{"formula": "WNbSiC3", "sg": "P3m1", "case": "biaxially strained by +1.6% in the (10-10) plane, cell otherwise fixed", "xc": "r2SCAN meta-GGA", "remark": "without LO-TO splitting", "maximum zone-center phonon frequency (no LO-TO splitting) [cm⁻¹]": 708}
{"formula": "Al2Zr6P", "sg": "P-62m", "xc": "GGA-PBEsol", "C33 [GPa]": 171.0, "C44 [GPa]": 61.61, "VRH Poisson's ratio": 0.293, "polycrystalline longitudinal elastic wave velocity v_l [km s⁻¹]": 5.779, "transverse elastic wave velocity in the polycrystal [km s⁻¹]": 3.124, "Debye temperature Θ_D from the average sound velocity [K]": 383.3}
{"formula": "InYS2", "sg": "R3m", "xc": "r2SCANh", "calculated E_g^dir [eV]": 2.767}
{"formula": "NbAs2", "sg": "C2/m", "case": "biaxially strained by +3% in the (100) plane, cell otherwise fixed", "xc": "r2SCAN meta-GGA", "remark": "without LO-TO splitting", "maximum zone-center phonon frequency (no LO-TO splitting) [cm⁻¹]": 265, "experimental value": "unstrained NbAs2 (monoclinic, C2/m): highest zone-centre phonon = 300 cm⁻¹ (single crystal, 10 K, polarized Raman scattering)"}
{"formula": "Pd2NbTa", "sg": "P4mm", "xc": "HSE06 hybrid DFT", "density of states within about 0.2 eV of the Fermi energy [states/eV per atom]": 0.430, "Fermi-surface average of v_F [10⁵ m/s]": 5.517}
{"formula": "CaSnTe2", "sg": "R-3m", "xc": "PET-OMat-S (machine-learned potential)", "formation energy from the elements [eV atom⁻¹]": -0.9}
{"formula": "SnCdPbS3", "sg": "P3m1", "xc": "GGA-PBEsol", "bulk modulus [GPa]": 68}
{"formula": "SnC5Si2", "sg": "I-4", "xc": "GGA-PBEsol", "calculated electronic band gap [eV]": 0.9}
{"formula": "Na2KPOS3", "sg": "Cm", "case": "at a pressure of 1 GPa", "xc": "GGA-PBEsol", "calculated E_g^dir [eV]": 2.992}
{"formula": "ZnCuAuHf", "sg": "F-43m", "xc": "optB86b-vdW", "lowest optical phonon frequency at Γ (imaginary shown as negative) [cm⁻¹]": 111.0}
{"formula": "SnSi5C6", "sg": "P-4m2", "xc": "r2SCAN meta-GGA", "mean atomic volume [A^3/atom]": 11}
{"formula": "half-Heusler IrTiAs", "sg": "F-43m", "case": "(001) plane strained biaxially by -0.5%", "xc": "GGA-PBEsol", "E_strain [meV/atom]": 0.590, "half-trace of the in-plane stress tensor (compression negative) [GPa]": -1.070}